{"formula": "cubic In4Bi3Sb", "sg": "#225", "xc": "r²SCAN+rVV10", "energy of formation [eV per atom]": 0.01}
{"formula": "monoclinic Mg3Sb2", "sg": "#12", "case": "temperature: 300", "xc": "Boltzmann equation in PET-MAD, on a structure that the potential relaxed and DFT didn't", "mean lattice thermal conductivity at 300 K by the Boltzmann equation in a learned potential [W/(m K)]": 0.60, "lattice thermal conductivity in its best direction at 300 K by the Boltzmann equation in a learned potential [W/(m K)]": 0.65, "lattice thermal conductivity in its worst direction at 300 K by the Boltzmann equation in a learned potential [W/(m K)]": 0.53, "ratio of the best direction's lattice thermal conductivity to the worst's at 300 K by the Boltzmann equation in a learned potential": 1.23, "mean lattice thermal conductivity with one isotope of each element at 300 K by the Boltzmann equation in a learned potential [W/(m K)]": 0.61, "mean width of the phonons, as a share of their frequency, at 300 K by the Boltzmann equation in a learned potential [%]": 4.92, "measured": "Mg3Sb2 (P-3m1): thermal conductivity = 2.08 W/(m K) (295 K)"}
{"formula": "gamma-In2Se3", "sg": "#169", "xc": "r²SCAN's bands fitted to HSE06's (with spin-orbit coupling)", "band gap of the bands used, in HSE06 with spin-orbit coupling [eV]": 1.86}
{"formula": "monoclinic ordered Ba0.5Ca0.5ZnO2", "sg": "#14", "xc": "r²SCAN", "bulk modulus [GPa]": 85}
{"formula": "AgIrS2", "sg": "R-3m", "xc": "r²SCAN, on the structure from HSE06, of the electrons alone, at long wavelengths", "refractive index in r2SCAN": 3.257, "birefringence in r2SCAN": 0.110}
{"formula": "rhombohedral Sc5MgOs4", "sg": "#166", "xc": "r²SCAN, with independent particles", "film's extinction coefficient k at 365 nm": 2.63, "film's refractive index n at 365 nm": 3.28}
{"formula": "(010)-oriented orthorhombic CaMnO3 surface", "sg": "#62", "xc": "r²SCAN+U", "remark": "may be polar", "surface energy [J/m²]": 1.45}
{"formula": "monoclinic In3AsSe3", "sg": "#8", "xc": "phonons at Γ and the response to a field (r²SCAN+rVV10)", "static permittivity, as AMSET was given it": 13.3, "polar phonon's effective energy [meV]": 14}